Computed values

We ran GGA-PBEsol on GaVCGe [P3m1] (remark: doubtful) and found that its cell parameter a is 3.186 Å.
We ran HSE06@PBE on Mo2Se3Te [Pmm2] ((010) plane strained biaxially by -0.75%) and found that its computed lowest direct band-gap energy E_dir is 1.286 eV. Measurements on Mo2Se3Te (alloy, P63/mmc) find an optical gap of 1.42 eV (1 layer, photoluminescence peak).